1. ordered PtGe$_{0.125}$Si$_{0.875}$ [Pm], -2% uniaxial strain along [001]: GGA-PBEsol theoretical band gap 0.00 eV
2. Ba2SrTi3O9 [P4mm], -0.8% biaxial strain in the (001) plane: vdW-DF theoretical band gap 1.94 eV
3. InGa3Se2S2 [P3m1], -2.25% biaxial strain in the (0001) plane: PBE+D4 theoretical band gap 1.38 eV
4. lead(II) tungstate [I4$_{1}$/amd]: r2SCAN meta-GGA theoretical band gap 4.02 eV; vs observed: PbWO4 (I41/a): band gap = 4.7 eV (thermoluminescence and photocurrent)
5. hexagonal InGaO3 [P63/mmc]: GLLB-SC theoretical band gap 3.82 eV; vs observed: InGaO3 (β-Ga2O3 type, C2/m): band gap = 3.3 eV (approximate)
6. Rb$_{2}$PbO$_{3}$ [Cmcm]: HSE06 hybrid DFT theoretical band gap 2.79 eV
7. AlPb$_{2}$TaO$_{6}$ [Amm2], on the lattice of ScPb2TaO6: HSE06 hybrid DFT theoretical band gap 3.84 eV
8. rhombohedral barium titanium oxide: HSE06 hybrid DFT theoretical band gap 3.84 eV; vs observed: BaTiO3 (tetragonal, P4mm): band gap = 3.2 eV (approximate)
9. In$_{2}$GaPAs$_{2}$ [P3m1], +2% uniaxial strain along [0001]: HSEsol theoretical band gap 0.49 eV
10. Ge9Si [I-4m2], +3.6% shear strain between [001] and [100]: PBE+D3 theoretical band gap 0.00 eV
11. CoFe [P$\bar{6}$m2], +2% uniaxial strain along [0001]: LAK (remark: doubtful) theoretical band gap 0.00 eV; vs observed: unstrained CoFe (phase not stated): band gap = 0 eV (metallic, no gap)
12. MnFe$_{2}$Co$_{4}$Ni$_{5}$ [Pmmm], +2.4% uniaxial strain along [001]: vdW-DF theoretical band gap 0.00 eV
13. beta-K$_{2}$Hg$_{3}$Ge$_{2}$S$_{8}$, +3% uniaxial strain along [100], other dimensions held: HSE06@PBE theoretical band gap 2.42 eV; vs observed: unstrained K2Hg3Ge2S8 (C2): optical gap = 2.7 eV (at an unstated temperature)
14. ordered W$_{0.75}$Mo$_{0.25}$S$_{3}$ [P4]: PBE0@PBE theoretical band gap 2.08 eV
15. rutile hafnium dioxide [P4$_{2}$/mnm], +3.6% uniaxial strain along [100]: GW (G0W0@PBE) theoretical band gap 5.56 eV; vs observed: unstrained HfO2 (monoclinic, P21/c): band gap = 6.0 eV (approximate)
16. Ti$_{3}$Pt$_{3}$Ge$_{2}$Si [I$\bar{4}$m2]: GGA-PBEsol theoretical band gap 0.87 eV
17. TiRhAl [P3m1]: GGA-PBE theoretical band gap 0.00 eV
18. BaHgPbSe$_{3}$ [P$\bar{6}$], at 4 GPa: GGA-PBE theoretical band gap 0.00 eV
19. SnSi$_{5}$ [P3m1]: r2SCAN meta-GGA theoretical band gap 0.22 eV
20. ordered Cd$_{0.2}$Mg$_{0.8}$O [I$\bar{4}$m2], -2.4% biaxial strain in the (001) plane, other dimensions held: B3LYP theoretical band gap 3.88 eV
21. ordered Sn$_{0.5}$Ge$_{2.5}$N$_{4}$ [F$\bar{4}$3m]: HSE06@PBE theoretical band gap 2.49 eV
22. K$_{5}$AgS$_{3}$ [P$\bar{6}$2m], on the lattice of K5AgSe3: HSE06 hybrid DFT theoretical band gap 1.89 eV
23. HfCoPtSi$_{2}$ [Cmme]: GGA-PBEsol theoretical band gap 0.00 eV
24. CsInSe$_{3}$ [P2$_{1}$/c], on the lattice of CsInTe3: HSE06@PBE theoretical band gap 2.39 eV
25. TaWMo$_{2}$Te$_{8}$ [P3m1]: DFT-LDA theoretical band gap 0.00 eV
26. ZnGeSb$_{2}$ [R3m]: r2SCAN meta-GGA theoretical band gap 0.00 eV
27. ordered Sn$_{0.5}$Ge$_{0.5}$O [P4mm]: HSE06@PBE theoretical band gap 1.13 eV
28. PdNiAgIn$_{2}$ [P3m1]: DFT-LDA theoretical band gap 0.00 eV
29. tetragonal potassium metaniobate: r2SCAN meta-GGA theoretical band gap 1.98 eV
30. GeSSe, two-dimensional structure: GGA-PBEsol (remark: doubtful: the gap is so narrow that the bands may be crossed or inverted) theoretical band gap 0.03 eV
31. aluminium arsenide, +4.5% shear strain between [001] and [110]: HSE06@PBE theoretical band gap 1.90 eV; vs observed: unstrained AlAs (F-43m): band gap = 2.2 eV (298 K)
32. Bi$_{2}$Ga$_{2}$SeTe$_{2}$S$_{3}$, two-dimensional structure: PBE0@PBE theoretical band gap 1.47 eV